GaAlO3(11-20) slab in R3c, 9.8 Å thick layer / HSE06@PBE / CBM depth below vacuum: 4.43 eV
HfCo2Si(110) slab in P4/mmm, 7.9 Å thick layer / PET-OMat-S (machine-learned potential) / surface formation energy: 1.37 J/m2
VReB4 in P-6m2 / MACE-MPA-0 (machine-learned potential) / lowest zone-center optical phonon frequency (negative if imaginary): 150.8 1/cm
Nb4C3 in R-3m, neutral Nb vacancy (3-fold site), 28-atom cell, Nb-rich / r2SCAN meta-GGA / formation energy E_f: 4.00 eV
hafnium oxide(010) slab in Pca2_1, 10.1 Å thick layer / DFT (PBE) / mean nearest-neighbour distance: 2.057 Å / slab thickness d between the centres of the outermost atoms: 9.293 Å / shortest interatomic distance d_min: 1.961 Å
Mn3BiO8 in R-3m, F atom occupying an O lattice site (F_O) (next to 3 Mn), site fraction 1/16 / BLYP (remark: doubtful: the moment doesn't fit the electron count, so bands are partly filled on this k-mesh) / net spin magnetic moment per cell: 16.8 μB / largest local magnetic moment (spin contribution): 2.621 μB
CaNiZnP2 in I-4m2, neutral H interstitial, 25-atom cell, from the pure elements / r2SCAN meta-GGA / formation energy E_f: 0.76 eV
Bi4Sb4Se6TeS5 in Pm / PET-MAD-S 1.6+D3(BJ) (machine-learned potential) / bulk elastic modulus: 36 GPa
Bi2PV3C6, 2D sheet / DFT-LDA (remark: doubtful: the cell and its end members may not have kept one structure) / alloy formation energy referenced to the corresponding BiVC2 and PVC2 sheets: -74.37 meV atom⁻¹
BaCaF4 in R-3m / PBE0@PBE / calculated smallest valence-to-conduction band gap at the same k-point: 9.607 eV
IrRh3As4I4, 2D sheet / DFT-LDA (remark: doubtful: it includes the strain energy of another functional's geometry) / alloy formation energy referenced to the corresponding RhAsI and IrAsI sheets: -3.714 meV atom⁻¹
epsilon-iron monosilicide in P2_13, Mn atom occupying a Fe lattice site (Mn_Fe), 25% Mn doping / PBEsol0 (remark: doubtful) / calculated largest spacing between adjacent energy levels near the Fermi level: 1.440 eV / calculated electronic gap between occupied and empty levels: 1.440 eV / net spin magnetic moment per cell: 1 μB / largest local magnetic moment (spin contribution): 2.724 μB [measured: undoped FeSi (cubic B20, P213): band gap 0.07 eV (single crystal, infrared reflectivity)]
ZnSiCS(11-20) slab in R3m, 4.9 Å thick layer / DFT (PBEsol) / work function: 4.66 eV
ordered Sn0.5Si0.5Pb in P3m1 / LAK / formation energy: 0.35 eV per atom
NiSb2O4 in P42/mbc, neutral O vacancy (next to 2 Ni and 1 Sb), 28-atom cell / r²SCAN+rVV10 (remark: not the ground state) / calculated largest spacing between adjacent energy levels near the Fermi level: 0.276 eV / calculated electronic gap between occupied and empty levels: 0.276 eV
SnSb2Te4 in R-3m / HSE06 hybrid DFT / calculated band gap: 0.44 eV
wurtzite CdSe in P63mc, (10-10) surface, 3.8 Å film / DFT (PBEsol) / ionisation energy: 5.69 eV [measured: CdSe (wurtzite, P63mc): ionisation energy 6.62 eV (photothreshold)]
W2MoGe2Si4 in Cm, Ga substituting for Si (next to 2 Ge, 3 Mo, 3 Si and 2 W), 1 in 12 / DFT (PBEsol) / length of lattice vector a: 8.604 Å / lattice parameter b: 3.235 Å / cell length c: 9.716 Å / ⟨d⟩ from the doped site to its 10 NNs: 2.657 Å / ΔV_atom/V_atom: 0.583 %
LuScO2Br2 in P4mm / PBE+D3(BJ) / length of lattice vector a: 3.669 Å / cell length c: 8.274 Å
B2AsN in Cm / r2SCAN meta-GGA / highest zone-center phonon frequency of the computed cell: 1023 1/cm / mixing energy relative to BAs and BN in the P63mc structure: 548.0 meV atom⁻¹
rutile tin dioxide / SCAN / calculated smallest valence-to-conduction band gap at the same k-point: 1.584 eV [measured: band gap 3.54 eV]
TaWN2 in P-6m2 / MS2 / electronic DOS in a window of about ±0.4 eV centered on the Fermi energy: 0.386 states/eV per atom
PdNiGeSi(010) slab in Pmn2_1, 17.1 Å thick layer / PBE+D2 / electronic DOS in a window of about ±0.2 eV centered on the Fermi energy: 0.415 states/eV per atom
CdMgTe2 in P3m1, (11-20) surface, 9.1 Å film / DFT (PBEsol) / mean nearest-neighbour distance: 2.749 Å / slab thickness d between the centres of the outermost atoms: 7.317 Å / shortest interatomic distance d_min: 2.722 Å